Calculated properties

formula & symmetry & case & measured & method & remark & result \\
\hline
Co2FeSi & Fm-3m & - & ordered moment 2.6 μB (L2_1 full Heusler, for Fe, 300 K, XMCD at L2) & PBEsol+SOC & - & density of states within about 0.4 eV of the Fermi energy 1.126 states/eV per atom; largest local spin magnetic moment μ_spin 2.697 μB; largest single-atom μ_orb (magnitude) 0.067 μB \\
Ag₅Cu₃ & C2/m, No. 12 & (100) face, film thickness 13.5 Å & - & r2SCAN & - & average distance from each atom to its closest neighbor 2.620 angstrom; slab thickness d between the centres of the outermost atoms 13.26 angstrom; min. internuclear distance 2.447 angstrom \\
Ti₄VGa₃ & I4/mcm, No. 140 & (100) face, film thickness 10.0 Å & - & PET-OMat-S (machine-learned potential) & - & surface formation energy 2.0 J/m^2 \\
TlMnAlF6 & P312 & neutral H interstitial, 27-atom cell, from the pure elements & - & LDA & doubtful: it includes the strain energy of another functional's geometry & defect formation energy 1.3 eV \\